Compound & Space group & Method & Remark & ω$_{max}$(Γ) [1/cm] & observed \\
\hline
RbCeS$_2$ & R$\bar{3}$m & r²SCAN+rVV10 & without LO-TO splitting & 249 & - \\
C$_{12}$H$_{12}$F$_4$O$_8$Zn & P$\bar{1}$ & r²SCAN+rVV10 & without LO-TO splitting & 3154 & - \\
SnS2 & R-3m & r²SCAN+rVV10 & without LO-TO splitting & 345 & SnS2 (P-3m1): highest zone-centre phonon = 339 cm⁻¹ (single crystal, room-temperature far-infrared reflectivity) \\
La$_2$Te$_2$S & Cmc2$_1$ & r²SCAN+rVV10 & without LO-TO splitting & 258 & - \\
Ga$_2$Se$_3$ & I4$_1$md & r²SCAN+rVV10 & without LO-TO splitting & 307 & - \\
4H-SnSe$_2$ & - & r²SCAN+rVV10 & without LO-TO splitting & 259 & - \\
Cu$_2$FeSiS$_4$ & I$\bar{4}$2m & r²SCAN & without LO-TO splitting & 493 & - \\
MgInGaTe4 & I-4 & r²SCAN+rVV10 & without LO-TO splitting & 254 & - \\
LuGaO$_3$ & P6$_3$cm & r²SCAN & without LO-TO splitting & 720 & - \\
ZnVO$_3$ & P$\bar{1}$ & r²SCAN+U & without LO-TO splitting & 736 & - \\
VSbF$_2$ & C2/m & r²SCAN+U+rVV10 & has imaginary modes; without LO-TO splitting & 431 & - \\
Ca2CoReO6 & P21/c & PBEsol+U & without LO-TO splitting & 769 & - \\
BiP$_3$O$_9$ & C222$_1$ & r²SCAN & without LO-TO splitting & 1259 & - \\
Ga$_2$GeTe & I$\bar{4}$2d & r²SCAN+rVV10 & without LO-TO splitting & 296 & - \\
Zn$_2$TiO$_4$ & Imma & r²SCAN & has imaginary modes; without LO-TO splitting & 688 & Zn2TiO4 (alloy, Fd-3m): highest zone-centre phonon = 721 cm⁻¹ (295 K, polarized Raman) \\
Gd$_3$InO$_6$ & R$\bar{3}$ & r²SCAN & without LO-TO splitting & 593 & - \\
Cs$_2$Cd(SeO$_3$)$_2$ & R$\bar{3}$m & r²SCAN & without LO-TO splitting & 799 & - \\
MgTi$_2$O$_5$ & C2/c & r²SCAN & without LO-TO splitting & 785 & MgTi2O5 (Cmcm): highest zone-centre phonon = 784 cm⁻¹ (at room temperature, by Raman spectroscopy, on a powder) \\
BiRuSe & P2$_1$/c & r²SCAN & without LO-TO splitting & 272 & - \\
CaAl$_2$Si$_2$ & P$\bar{3}$m1 & r²SCAN & without LO-TO splitting & 384 & - \\
NbSeO$_5$ & P1 & r²SCAN+rVV10 & without LO-TO splitting & 985 & - \\
Ba2Ga6O11 & Pnnm & r²SCAN & without LO-TO splitting & 806 & - \\
AuGeS & Pmn21 & r²SCAN & without LO-TO splitting & 305 & - \\
LuYO$_3$ & Pnma & r²SCAN & has imaginary modes; without LO-TO splitting & 657 & - \\
PdBr$_2$ & C2/c & r²SCAN+rVV10 & without LO-TO splitting & 263 & - \\
RuSi & C2/m & r²SCAN & without LO-TO splitting & 373 & - \\
Rb$_2$P$_2$S$_6$ & Immm & r²SCAN+rVV10 & without LO-TO splitting & 665 & - \\
α-Cu2P2O7 & C2/c & r²SCAN & without LO-TO splitting & 1190 & - \\
Ba$_2$YBiO$_6$ & C2/m & r²SCAN & without LO-TO splitting & 691 & - \\
Zr$_4$RhZn & P4/mmm & r²SCAN & without LO-TO splitting & 229 & - \\
YAsOSe2 & P4/nmm & r²SCAN+rVV10 & has imaginary modes; without LO-TO splitting & 546 & - \\
Ca$_2$ZrS$_4$ & Pbam & r²SCAN & without LO-TO splitting & 340 & - \\